Simulation summary

* NiAs-type aluminium arsenide, uniaxial [0001] strain of +2%: GGA-PBEsol atomic volume 18 Å3/atom; vs experiment: unstrained AlAs (F-43m): volume 22.67 Å³/atom (diffraction)
* SrAgPtSi2 (#119): r2SCAN+SOC atomic volume 19 Å3/atom
* ZnPd2In (Fm-3m): HISS atomic volume 16 Å3/atom
* Zr3Sc3Ru2Pd4 (I4/mmm), +0.8% biaxial strain in the (110) plane: HSE06 atomic volume 18 Å3/atom
* ordered Zr0.5Ti0.5Si2 (#38): LAK atomic volume 16 Å3/atom
* MgCd2ZnSO3 (#6): r²SCAN atomic volume 16 Å3/atom
* KRbLaBiSe4 (#10): PET-MAD-S 1.6 (machine-learned potential) atomic volume 32 Å3/atom
* elemental phosphorus (P) (#166), 4 GPa: PBEsol+D3(BJ) atomic volume 16 Å3/atom; vs experiment: P (Cmce) at ambient pressure: volume 19.03 Å³/atom (293 K, diffraction)
* Sr2Au2PSb (#38): PET-OMAD-S (machine-learned potential) atomic volume 25 Å3/atom
* Sr2Cd4AlInSi2 (C2), at 1 GPa: HSE06 atomic volume 24 Å3/atom
* YZrCu2 (#225): WC atomic volume 18 Å3/atom
* Pt7Pd (#225): r²SCAN atomic volume 15 Å3/atom
* TiCoPtGa (I-4m2): LDA atomic volume 13 Å3/atom
* vanadium dibromide (VBr2) (#164): rVV10 atomic volume 26 Å3/atom
* chalcopyrite zinc tin diarsenide (#122), 2 GPa: GGA-PBEsol atomic volume 24 Å3/atom; vs experiment: ZnSnAs2 (I-42d) at ambient pressure: volume 25.04 Å³/atom (diffraction)
* VPdNi2Ge2 (#99): r²SCAN atomic volume 13 Å3/atom
* bismuth sulfide bromide (BiSBr) (#11), biaxial ε∥ = -1.6%, (100) plane: MACE-MPA-0+D3(BJ) (machine-learned potential) atomic volume 30 Å3/atom; vs experiment: unstrained BiSBr (Pnma): volume 26.00 Å³/atom (diffraction)
* BaPt4Au (#187): PET-OMat-S (machine-learned potential) atomic volume 20 Å3/atom
* Co2CdGe2 (#12): HISS atomic volume 14 Å3/atom
* ordered Si0.25Ge0.75 (#122): LDA atomic volume 21 Å3/atom
* Mg3CuGa3Ge2 (P-62m): r2SCAN+SOC atomic volume 17 Å3/atom
* CdAlSbSe (#160): r²SCAN atomic volume 29 Å3/atom
* ordered SrS0.5Te0.5 (#160): GGA-PBEsol atomic volume 31 Å3/atom
* Sc3FeO (#221): PET-OMat-S (machine-learned potential) atomic volume 17 Å3/atom